Calculations on Ag2 Au2 Cu1 (space group I4mm) with hybrid DFT (HSE06) yield an energy of formation of 0.0 eV per atom.
With DFT-PBEsol, we obtain for A15 Ti3Ir (+0.75% uniaxial strain along [110]) a volume of 15 Å³ per atom. In experiments on unstrained Ti3Ir (Pm-3n), the volume is 15.71 Å³/atom (diffraction).
With hybrid DFT (HSE06), we obtain for H6 Rh1 Y1 (space group R-3m) (-2% uniaxial strain along [0001]) a volume of 8 Å³ per atom.
Calculations on Cr1 Lu1 O4 (space group C2/c) with DFT (r2SCAN) yield a density of states within about 0.4 eV of the Fermi level of 0.240 states/eV per atom, a spin polarisation near the Fermi level of 99.99 % and a largest spin moment on one atom of 1.020 μB.
With GLLB-SC, we obtain for CsPbCO3H (space group P-6m2) a calculated band gap of 2.9 eV.
With hybrid DFT (HSE06), we obtain for Co4 Ga3 Mg1 (space group P4/mmm) a volume of 12 Å³ per atom.
With DFT-PBEsol, we obtain for C2 Si1 Ti1 (space group P6_3mc) (+2.4% shear strain between [0001] and [11-20]) (remark: doubtful) a static permittivity of 24.
With SCAN, we obtain for Nb3Co2NiSi3 (space group P3m1) (+2% uniaxial strain along [0001]) a volume of 15 Å³ per atom.